Simulation summary

[GFN1-xTB (tight binding)] In3AlGa2P6 in P31m: volume per atom = 24 A^3/atom
[rigid-ion Morse (force field)] BaCaZr2O6 in P4/mmm: VRH shear modulus G = 97.54 GPa, E_VRH = 248.3 GPa, C11 = 398.0 GPa, C12 = 77.35 GPa, C13 = 72.55 GPa, C33 = 400.6 GPa
[LAK] RuMo2 in I4/mmm: theoretical bandgap energy = 0.0 eV
[GGA-PBE] MgCu2 in P6/mmm (remark: doubtful): near-Fermi-level density of states (DOS, window half-width ≈ 0.2 eV) = 0.390 states/eV per atom, ⟨v_F⟩ = 8.740 10⁵ m/s
[PET-OMat-S (machine-learned potential)] Mn3NiN in P4/mmm: ΔH_f = -0.1 eV/atom
[DFT-LDA] CsCdClI2 in Pmmm: directionally averaged hole effective mass (harmonic mean) = 0.595 m₀
[GGA-PBE] edgarbaileyite (Hg6Si2O7), [010] axis strained uniaxially by +0.5%: conduction-band effective mass = 0.46 m₀
[GGA-PBE] wurtzite gallium mononitride, (0001) in-plane biaxial strain of +1%: volume per atom = 12 A^3/atom [lab value: unstrained GaN (P63mc): volume = 11.52 Å³/atom (diffraction)]
[GFN1-xTB (tight binding)] MoSi3C4 in P3m1, +4.5% shear strain between [11-20] and [1-100]: near-Fermi-level density of states (DOS, window half-width ≈ 0.2 eV) = 0.409 states/eV per atom, strain energy per atom = 6.478 meV atom⁻¹, shear stress σ_s = 4.061 GPa
[r²SCAN] SnSSe, two-dimensional (2D) nanosheet (remark: doubtful): electron affinity = 5.3 eV
[rigid-ion Morse (force field)] MgCoO2 in Pmn21, +2% biaxial strain in the (010) plane, other dimensions held: strain energy per atom = 7.088 meV atom⁻¹, mean in-plane stress (negative in compression) = 4.541 GPa
[GGA-PBEsol] hexagonal InGaO3 in P63/mmc, at 6 GPa: lowest optical-branch frequency at the BZ center (negative for an imaginary mode) = 83.98 cm-1, one-third of the trace of the high-frequency dielectric tensor = 4.409, mean long-wavelength refractive index = 2.100